Computed values

[DFT (r2SCAN)] Ca3PN (Pnma): magnetic moment = 0.00 μB per atom
[r2SCAN+rVV10] Cs5Cu2In2ReSe10 (C2/c): mass per unit volume = 5.02 g cm⁻³, signed distance to the hull of all other phases (positive above) = 64 meV per atom, cohesive energy Ec = 3.51 eV per atom
[learned potential, on a structure that it relaxed and DFT didn't] Mg3Rh4Pd2Ga2Sb(001) surface (I4/mmm): E_ads(Cl) from an ML potential on its own relaxed geometry without DFT relaxation = -0.70 eV
[DFT (r2SCAN)] InTi2N2 (P4/nmm): magnetic moment = 0.00 μB per atom
[DFT (r2SCAN)] Ag3AsS4 (silver thioarsenate) (Pmn21): V/N = 22.6 Å³/atom [lab value: volume 22.33 Å³/atom (diffraction)]
[hybrid DFT (HSE06)] CsNaSbClF6 (Cmc21): calculated energy gap = 5.46 eV
[r2SCANh] La7ThTa7SiO32 (P1): V/N = 13.3 Å³/atom
[DFT (r2SCAN)] Ni3ZnGaAl (P3m1): rigidity modulus = 55 GPa, modulus of elasticity = 148 GPa
[DFT (r2SCAN)] PaFe2Ga2C (P4/mmm): magnetic moment = 0.73 μB per atom
[DFT (r2SCAN)] Ti8Nb3SbO26 (P2/m): mass per unit volume = 4.10 g cm⁻³, signed distance to the hull of all other phases (positive above) = 43 meV per atom, cohesive energy Ec = 6.50 eV per atom
[hybrid DFT (HSE06)] Li4HgCdSn2S8 (P1): calculated energy gap = 2.93 eV
[hybrid DFT (HSE06)] Li4ScHf2N5 (P21/c): calculated minimum direct band gap = 2.47 eV, calculated Eg (with SOC) = 2.43 eV
[DFT (r2SCAN)] LaMgAlSiN4 (I-4): V/N = 12.2 Å³/atom
[DFT (r2SCAN)] Ag2Au3Sc5O10 (Cmcm): V/N = 13.8 Å³/atom
[hybrid DFT (HSE06)] Y3TaO7 (C2221): calculated minimum direct band gap = 5.42 eV
[DFT (r2SCAN)] Ti5ON3 (R-3m): mass per unit volume = 5.24 g cm⁻³, signed distance to the hull of all other phases (positive above) = 98 meV per atom, cohesive energy Ec = 6.41 eV per atom, density of states at the Fermi level = 0.63 per eV per atom
[DFT (r2SCAN)] Sc6Hf2WC8 (Cm): mass per unit volume = 6.65 g cm⁻³, signed distance to the hull of all other phases (positive above) = 26 meV per atom, cohesive energy Ec = 6.93 eV per atom, density of states at the Fermi level = 0.05 per eV per atom
[r2SCAN+rVV10] KNaBa5Sc4Sn4 (I4mm): V/N = 38.3 Å³/atom
[r2SCAN+rVV10, against HSE06's band edges] orthorhombic silicon disulfide (Ibam), boron substituting for silicon: position of the defect's donor level below E_CBM = 3.73 eV, acceptor transition level of the dopant relative to the valence-band maximum = 1.27 eV, deepest defect energy level (above the VBM or below the CBM, whichever is closer) = 1.27 eV
[DFT (r2SCAN)] ScWB3 (Cmcm): compression modulus = 263 GPa
[an optimally tuned hybrid (PBE-based)] Sb4Se3S3 (Pmc21): tuned short-range Fock exchange fraction α = 19.6 %, spread Ω of the Wannier function used in the optimal tuning = 2.97 Å²
[r2SCAN+rVV10] RbBa2Ca2H9 (R-3m): magnetic moment = 0.00 μB per atom
[hybrid DFT (HSE06)] KTlTiO3 (Pbcm): calculated minimum direct band gap = 3.35 eV, calculated Eg (with SOC) = 3.07 eV
[r2SCAN+rVV10] Rb2Ca3Si4Te4O24 (R-3): formation energy = -2.25 eV per atom
[DFT (r2SCAN)] CdAs2O6 (cadmium metaarsenate) (P-31m): mass per unit volume = 5.97 g cm⁻³, signed distance to the hull of all other phases (positive above) = -65 meV per atom, cohesive energy Ec = 4.06 eV per atom
[r2SCAN+rVV10] LiGaAlSbO6 (Pna21): mass per unit volume = 5.34 g cm⁻³, signed distance to the hull of all other phases (positive above) = 57 meV per atom, cohesive energy Ec = 5.12 eV per atom
[the study of adsorption in HSE06 (starting from r2SCAN's structures)] Cu4Ge(121) surface (I4/m): energy of hydrogen adsorption with the Heyd–Scuseria–Ernzerhof (HSE06) functional = -0.37 eV, energy of sulfur adsorption with the Heyd–Scuseria–Ernzerhof (HSE06) functional = -0.88 eV, HSE06 adsorption energy difference ΔE_H* − ΔE_S* = 0.51 eV
[DFT (r2SCAN)] HfV2N3 (P2/c): formation energy = -1.46 eV per atom
[r2SCAN+U] NiV2O6 (nickel metavanadate) (Pmma) (remark: the magnetic order is undecided): magnetic moment = 0.22 μB per atom
[r2SCAN+rVV10] Nb6I13F(11-1) surface (Cc): specific surface energy = 0.18 J/m^2
[r2SCAN+rVV10] Sc4Hf9S24 (C2/m), (010) surface: specific surface energy = 0.95 J/m^2
[r2SCAN+rVV10] TeSe (P3121): mass per unit volume = 5.66 g cm⁻³, signed distance to the hull of all other phases (positive above) = 0 meV per atom, cohesive energy Ec = 2.62 eV per atom